DFT results

Task: estimate the r2SCAN+rVV10 result for Sb₃O₄F (space group P2/c, monoclinic).
Answer: net spin moment 0.00 μB per atom

Task: estimate the DFT-r2SCAN result for ilmenite NaNbO₃.
Answer: average volume per atom 12.8 Å³/atom
When it is measured, the volume is 12.83 Å³/atom (diffraction).